DFT results

Compound	Space group	System	Method	Result	expt.
orthorhombic Cu₃SbS₄	Pmn2₁	Zn-on-Cu substitution (site 1 of 2), 1 in 12	HISS	average DOS within approximately ±0.4 eV of the Fermi level 0.140 states/eV per atom	-
La7YCo3	P3	-	PBEsol	average DOS within approximately ±0.4 eV of the Fermi level 1.183 states/eV per atom	-
W2As3	C2/m	Li substituting for W (6-fold site), 1 in 12	r²SCAN	average DOS within approximately ±0.4 eV of the Fermi level 0.337 states/eV per atom	-
tetragonal Pt₁₂Ni₃Cu	P4/mmm	Ag-on-Pt substitution (site 3 of 5), 8.33% Ag	r²SCAN	average DOS within approximately ±0.4 eV of the Fermi level 1.007 states/eV per atom; degree of spin polarisation around EF -32.57 %; maximum spin magnetic moment on a single atom 0.995 μ_B	-
orthorhombic ScTiNi	Pnma	-	r²SCAN	average DOS within approximately ±0.4 eV of the Fermi level 0.729 states/eV per atom	-
rhombohedral Hf₄InTe₈	R3̄m	neutral Hf-site vacancy (site 1 of 2), 26-atom cell	HSE06	average DOS within approximately ±0.4 eV of the Fermi level 0.228 states/eV per atom	-
tetragonal Pt₂CuAl	P4/mmm	Zn-on-Pt substitution, 1 in 16	PBEsol	average DOS within approximately ±0.4 eV of the Fermi level 0.213 states/eV per atom	-
Cu2Ge	P4/nmm	neutral Cu-on-Ge antisite, 24-atom cell	PBEsol	average DOS within approximately ±0.4 eV of the Fermi level 0.347 states/eV per atom	-
monoclinic ScSbSeTe₂	C2/m	neutral Te-site vacancy (next to 3 Sb), 30-atom cell	LDA	average DOS within approximately ±0.4 eV of the Fermi level 0.222 states/eV per atom	-
tetragonal Sr₂CaAg₂	P4/mbm	neutral Ca-site vacancy, 30-atom cell	PBEsol	average DOS within approximately ±0.4 eV of the Fermi level 0.653 states/eV per atom	-
monoclinic Hf₆O	C2/m	P-on-O substitution, 1 in 4	r²SCAN	average DOS within approximately ±0.4 eV of the Fermi level 0.587 states/eV per atom	-
RhIr2Te6	C2/m	-	r²SCAN	average DOS within approximately ±0.4 eV of the Fermi level 0.266 states/eV per atom	-
orthorhombic Pd₃CuO₆	Cmmm	neutral Pd-site vacancy (4-fold site), 30-atom cell	PBEsol	average DOS within approximately ±0.4 eV of the Fermi level 0.512 states/eV per atom	-
gamma′-Co₄N	-	-	TM	average DOS within approximately ±0.4 eV of the Fermi level 1.021 states/eV per atom; degree of spin polarisation around EF -73.32 %; maximum spin magnetic moment on a single atom 1.991 μ_B	Co4N (Pm-3m): ordered moment 1.43 μB (film, for Co, 300 K, XMCD)
monoclinic Y₂Ru₂BSi₂	C2/m	C-on-B substitution, 1 in 4	r2SCAN+D3(BJ)-ATM	average DOS within approximately ±0.4 eV of the Fermi level 0.389 states/eV per atom	-
trigonal Fe₅Si	P3̄m1	-	GAM	average DOS within approximately ±0.4 eV of the Fermi level 0.692 states/eV per atom; degree of spin polarisation around EF -38.48 %; maximum spin magnetic moment on a single atom 2.588 μ_B	-
monoclinic W₃As₅Br	C2/m	close pair	r²SCAN	average DOS within approximately ±0.4 eV of the Fermi level 0.411 states/eV per atom; pair association energy (negative favors association) -1.481 eV	-
cubic Zn₇Al	Fm3̄m	Si-on-Al substitution, 1 in 4	LDA	average DOS within approximately ±0.4 eV of the Fermi level 0.298 states/eV per atom	-
hexagonal MoMnGaC	P6₃mc	neutral Mo-on-Ga antisite defect, 32-atom cell	MS-PBEl	average DOS within approximately ±0.4 eV of the Fermi level 0.527 states/eV per atom; degree of spin polarisation around EF -9.66 %; net spin magnetization integrated over the cell 17.65 μ_B; maximum spin magnetic moment on a single atom 2.556 μ_B	-
orthorhombic Ti₆NbBi	Amm2	-	r²SCAN	average DOS within approximately ±0.4 eV of the Fermi level 1.126 states/eV per atom	-
hexagonal Fe₂CoPt	P6̄m2	-	WC	average DOS within approximately ±0.4 eV of the Fermi level 1.080 states/eV per atom; degree of spin polarisation around EF -54.09 %; maximum spin magnetic moment on a single atom 2.736 μ_B	-
tetragonal ZrIr₂In	P4/mmm	neutral Zr-site vacancy, 32-atom cell	rev-vdW-DF2	average DOS within approximately ±0.4 eV of the Fermi level 0.357 states/eV per atom	-
Sc2Pd2Pb	P4/mbm	In substituting for Pb, 1 in 6	mBEEF	average DOS within approximately ±0.4 eV of the Fermi level 0.525 states/eV per atom	-
rhombohedral NiAuCu₂Zn₄	R3̄m	neutral Au-on-Ni antisite defect, 32-atom cell	PBEsol	average DOS within approximately ±0.4 eV of the Fermi level 0.277 states/eV per atom	-